formula  space group  measured  method  bulk modulus B [GPa]
rock-salt sodium fluoride  #225  bulk modulus = 49 GPa (cubic, 293 K, polycrystal average from single-crystal data)  vdW-DF3-opt2  50
hexagonal lutetium manganite  #185  -  vdW-DF3-opt2  169
TiOCl  Pmmn  bulk modulus = 31 GPa (orthorhombic layered oxyhalide, ambient-pressure phase, 300 K, synchrotron x-ray powder diffraction)  r²SCAN+D3  42
ilmenite (ferrous titanate)  -  bulk modulus = 177 GPa (ilmenite, K' fixed at 4, high-pressure X-ray diffraction)  r²SCANh  192
NbFeSb (niobium iron antimonide)  #216  -  r²SCANh  188
γ-cuprous bromide  #216  bulk modulus = 36.6 GPa (powder, high-pressure neutron diffraction)  r²SCAN  50
barite (barium sulfate)  -  bulk modulus = 53 GPa (barite)  LAK  63
hexagonal magnesium diboride  -  bulk modulus = 155 GPa (hexagonal MgB2 (AlB2 type), powder, 300 K, synchrotron x-ray diffraction in diamond anvil cell)  PBE+D3  156
PdCrO2  #166  -  rVV10, Reuss's bound, as under hydrostatic pressure  157
CaB6  Pm-3m  bulk modulus = 170 GPa (powder, synchrotron XRD in a diamond anvil cell at room temperature)  RPBE  143
sillenite bismuth silicon oxide  -  bulk modulus = 63 GPa (powder, synchrotron X-ray diffraction under pressure)  HSEsol  67
half-Heusler zirconium nickel tin  -  -  vdW-DF-cx  133
layered LCO  -  bulk modulus = 149 GPa  r²SCANh  170
γ′-trinickel aluminide  #221  bulk modulus = 170 GPa  B3LYP  168
chalcopyrite copper gallium selenide  -  bulk modulus = 71 GPa (chalcopyrite)  r²SCANh  71
Bi2ZnB2O7  Pba2  -  HSE06+D3  111